formula	symmetry	system	experimental value	functional	remark	result
AlGa₄In₃S₈	#156	lattice parameters set to In₃Ga₄AlSe₈ values	-	PBE+D3(BJ)	-	computed electronic band gap 0.58 eV
orthorhombic MoO₃	-	-	volume = 12.69 Å³/atom (diffraction)	rVV10	-	volume 12.9 A^3/atom
FeNiO2	C2/m	-1.5% uniaxial strain along [010]	-	GGA-PBEsol	-	highest spin magnetic moment among all atomic sites 3.293 Bohr magnetons; strain-induced change in total energy 0.706 meV atom⁻¹; uniaxial stress (tension positive) -1.980 GPa
C₂HfN₂Nb₂Ti	#156	uniaxially strained by +1% along [11-20]	-	DFT-LDA	-	density of states N(E) averaged over approximately EF ± 0.2 eV 0.227 states/eV per atom; strain-induced change in total energy 1.529 meV atom⁻¹; uniaxial stress (tension positive) 4.880 GPa
Zn2SSe	P3m1	-	-	DFT-LDA	-	electron effective mass 0.13 m0
GaLiO₈W₂	#13	-	-	SevenNet-0 (machine-learned potential)	-	volume 11.3 A^3/atom
rutile O₂Ta	-	-	O2Ta (P42/mnm): band gap = 0.3 eV (film, spectroscopic ellipsometry)	revPBE	-	computed electronic band gap 0.00 eV
KO₆YZr₂	#38	-	-	DFT-LDA	doubtful	electron effective mass 1.19 m0
Ti2SiGe3	C222	-	-	revTPSS	doubtful: it includes the strain energy of another functional's geometry	E − E(C2 ordering) -2.533 meV atom⁻¹
GeSc₂SeTe₃	-	2D slab	-	MS2	doubtful	ionization potential 4.84 eV
Bi₂Ge₄Nb₃Sb₂Ta	#107	-	-	SevenNet-l3i5 (machine-learned potential)	-	volume 20.1 A^3/atom
HfZr3N4	P-3m1	P-3m1 order with 25% unlike pairs	-	rSCAN	doubtful: it includes the strain energy of another functional's geometry	E − E(P-6m2 ordering) 0.044 meV atom⁻¹
O₈ScTa₂Y	#3	-	-	GGA-PBEsol	doubtful	electron effective mass 1.73 m0
LaGdV2O6	P4/mmm	-	-	GGA-PBE	not the ground state	volume 11.6 A^3/atom
HfN₆Ti₂W₃	#156	-	-	SCAN	-	heat of formation -0.93 eV atom⁻¹
2H-AsGa	-	-	AsGa (F-43m): Young's modulus = 116 GPa; AsGa (phase not stated): shear modulus = 46.6 GPa (isotropic average)	DFT-LDA	-	polycrystalline shear modulus in the Voigt-Reuss-Hill approximation 45.26 GPa; aggregate Young's modulus Y (VRH) 112.9 GPa; C11 141.2 GPa; C12 48.32 GPa; C13 31.31 GPa
Br₂CsIPb	#38	-	-	GGA-PBEsol	-	a-axis length 6.080 Å; lattice parameter b 11.72 Å; c-axis lattice parameter 12.24 Å; mass density 4.771 g cm⁻³; mean distance to the closest neighbouring atom 3.134 Å; shortest I–X distance (X in the first shell) 3.073 Å
O₈Si₃Zr	#21	-	-	SevenNet-l3i5+D3(BJ) (machine-learned potential)	-	volume 10.0 A^3/atom
Pt2AuAg	Pmm2	-	-	r²SCAN	-	computed electronic band gap 0.00 eV
CsCl-type MgPd	-	-	-	r²SCAN	-	heat of formation -0.73 eV atom⁻¹
CdCs₄F₁₂Mn₃	#166	-	-	r²SCAN	-	net spin moment 0.25 μB/atom
fcc Ni	-	at 6 gigapascals	Ni (Fm-3m) at ambient pressure: volume = 10.94 Å³/atom (diffraction)	GGA-PBEsol	-	volume 10.1 A^3/atom
HfSSe	C2/m	+1.2% shear strain between [010] and [100]	-	rev-vdW-DF2	without LO-TO splitting	ω_max(Γ) 305 cm⁻¹
Br₂N₂NbSc	#187	-	-	MACE-MPA-0 (machine-learned potential)	-	C44 4.21 GPa